Simulation summary

| compound | symmetry | case | method | remark | result | measured |
|---|---|---|---|---|---|---|
| ilmenite SnCdO3 | R-3 | - | r2SCAN+U | - | volume 13.0 Å³/atom | - |
| BaCdS2 | Pnma | (101) surface | r2SCAN+rVV10 | - | surface energy 0.62 J/m2 | - |
| Nb2Zr3Ge3 | P6_3/mcm | - | phonons alone in r2SCAN, at 300 K | - | mean free path of electrons at 300 K in r2SCAN 3.9 nm | - |
| brownmillerite Sr2In2O5 | Ima2 | - | r2SCAN+rVV10 | - | volume 15.4 Å³/atom | volume 15.46 Å³/atom (diffraction) |
| CaAl2(PO4)2F2 | C2 | - | r2SCAN+U | - | shear modulus 61 GPa; Young's modulus 155 GPa | - |
| Cu2SiTe2Se | Cmc2_1 | - | r2SCAN | - | volume 24.1 Å³/atom | - |
| SnRh7 | P4/mmm | - | the bands' velocities (r2SCAN, with PBEsol's spin-orbit correction) | - | plasma energy in r2SCAN, with any correction for spin-orbit coupling 4.28 eV | - |
| (110) NiSb2O4 surface | P4_2/mbc | - | r2SCAN+U | - | surface energy 0.35 J/m2 | - |
| (0001) Zr5Sb3O surface | P6_3/mcm | - | r2SCAN | perhaps lowered by a distortion | surface energy 0.97 J/m2 | - |
| In3Zr5Mg | P6_3/mcm | - | r2SCAN | - | bulk modulus 97 GPa | - |
| Sn2LiTe3 | P-3m1 | - | r2SCAN+rVV10, for the best-conducting or the mean polarisation | - | energy of the lowest plasmon for the best-conducting or the mean polarisation 0.85 eV | - |
| Ga2PdLu | Cmcm | - | Ziman's formula (on r2SCAN's electron-phonon coupling, with PBEsol's spin-orbit correction) | - | rise of the phonon-limited resistivity with temperature at 300 K in r2SCAN, with any correction for spin-orbit coupling 0.350 % per K | - |
| InSbTe | Pnma | - | G0W0@r2SCAN | - | complexity factor of the electrons by G0W0 2.4; electron mass by G0W0, in the lightest direction 0.12 mₑ; electron mass by G0W0, in the heaviest direction 1.60 mₑ; assured complexity factor of the electrons by G0W0 2.4; assured density-of-states mass of the electrons by G0W0 0.52 mₑ | - |
| HgCu2SiSeS3 | Cm | - | r2SCAN | - | volume 20.0 Å³/atom | - |
| PdBaSi3 | I4mm | - | r2SCAN, for the best-conducting or the mean polarisation | above a zero of ε1 at 2.17 eV that is too damped to count | energy of the lowest plasmon for the best-conducting or the mean polarisation 13.73 eV | - |
| (010) ordered TiGe0.25Si1.75 surface | I2_12_12_1 | - | r2SCAN | - | surface energy 1.94 J/m2 | - |
| (100) Cu2SiSeS2 surface | Imm2 | - | r2SCAN | - | surface energy 0.35 J/m2 | - |
| Co(C6H6O2N4S)2(NO3)2 | P-1 | - | r2SCAN | - | shear modulus 6 GPa; Young's modulus 16 GPa | - |
| Ga2Cu2Te3S | C2 | - | HSE06 | - | calculated band gap 1.45 eV | - |
| Cu2Ga2Se3S | C2 | - | derived from AMSET without the carriers' screening of phonons (r2SCAN's bands fitted to HSE06's, with spin-orbit coupling), and from the phonons' Boltzmann equation (r2SCAN+rVV10) | - | peak figure of merit with holes at 600 K for the lattice scaled from 300 K 0.311 | - |
| Sr3SiO5 | I4/mcm | - | r2SCAN | - | formation energy -3.21 eV/atom | - |
| ordered Mg0.5Zn0.5S | Pna2_1 | - | r2SCAN+rVV10 | - | static dielectric constant 7.3 | - |
| (041) ScGe2 surface | Cmcm | - | LDA | - | surface energy 1.46 J/m2 | - |
| MoVCrO7 | P-1 | - | r2SCAN+U | - | largest atomic moment 2.34 μB; magnetisation 0.00 T; lead of parallel spins over the best other order -5 meV per magnetic atom | - |
| Cs2S2 | Immm | - | HSE06 | - | calculated least direct gap 2.92 eV; calculated band gap with spin-orbit coupling 2.70 eV | - |
| (22-1) NiMgGe2O6 surface | C2/c | - | r2SCAN | - | surface energy 1.17 J/m2 | - |
| NaAuGe | Imm2 | - | r2SCAN | - | phonon-limited resistivity at 300 K 18.9 μΩ cm | - |
| C14 Laves phase Mg2Ba | - | - | r2SCAN | - | shear modulus 14 GPa; Young's modulus 36 GPa | - |
| TiV4W | F-43m | (210) surface | r2SCAN | - | surface energy 2.82 J/m2 | - |
| TiHf3Sr4O12 | P-1 | - | r2SCAN | - | density 7.07 g/cm³; energy above competing phases 12 meV/atom; cohesive energy 6.84 eV/atom | - |
| InRhSm4 | F-43m | - | PBEsol | - | logarithmic mean energy of the phonons that couple 9.0 meV; London penetration depth without defects 136 nm; coherence length without defects 473 nm; product of λ and the phonons' mean square energy 49 meV² | - |
| InCa2SbN4 | Pmn2_1 | temperature: 300, grain: 20, mass of: Ca, mass: 24.3 | Boltzmann equation in the hybrid HSE06, with Ca's mass set to 24.3 | - | share of the lattice thermal conductivity that is tunnelling between modes at 300 K by the Boltzmann equation in HSE06, with one element's mass changed 0.91 %; share of the heat-carrying phonons' scattering that is by four-phonon collisions at 300 K by the Boltzmann equation in HSE06, with one element's mass changed 4.2 %; free path beyond which half of the heat is carried at 300 K by the Boltzmann equation in HSE06, with one element's mass changed 92.5 nm; lattice thermal conductivity along a at 300 K by the Boltzmann equation in HSE06, with one element's mass changed 26.02 W/(m K); lattice thermal conductivity along b at 300 K by the Boltzmann equation in HSE06, with one element's mass changed 12.15 W/(m K); lattice thermal conductivity along c at 300 K by the Boltzmann equation in HSE06, with one element's mass changed 20.35 W/(m K) | - |